Crystal	Space group	System	experimental value	Method	Remark	Calculated least direct gap [eV]
AgVO2(IO3)2	Pccn, #56	-	-	r2SCAN0	-	4.00
wurtzite gallium nitride	-	structure from r2SCAN relaxation	band gap = 3.34 eV	B3LYP	-	3.61
BaHgS2	Pmc21	-	-	HSE06	-	2.10
monoclinic nickel tungstate	-	-	NiWO4 (P2/c): smallest direct gap = 3.0 eV (nanostructure, UV-Vis-NIR absorbance)	HSE06+D3	D3 may have made this false	4.16
Sn2P2Se6	P21/c	on the r2SCAN+rVV10 structure	band gap = 1.73 eV (single crystal)	DD-RSH-CAM with spin-orbit coupling	-	1.87
calcium magnesium orthosilicate olivine	-	-	-	HSE06+D3	-	6.70
copper(I) azide	I4_1/a, #88	structure from r2SCAN relaxation	band gap = 4.17 eV	B3LYP	-	2.73
claudetite (As2O3)	P21/c	on the r2SCAN+rVV10 structure	band gap = 4.0 eV (monoclinic)	HSE06	-	5.23
NaIn(TeO3)2	Pbca, #61	structure from r2SCAN relaxation	-	r2SCANh	-	4.26
inverse spinel magnesium ferrite	Imma, #74	-	-	HSE06	-	3.14
NdAlO3	R-3c	-	-	HSE06+D3	4f levels left out	5.84
skutterudite cobalt triarsenide	Im-3, #204	-	band gap = 0.25 eV (skutterudite, approximate)	HSE06	-	0.61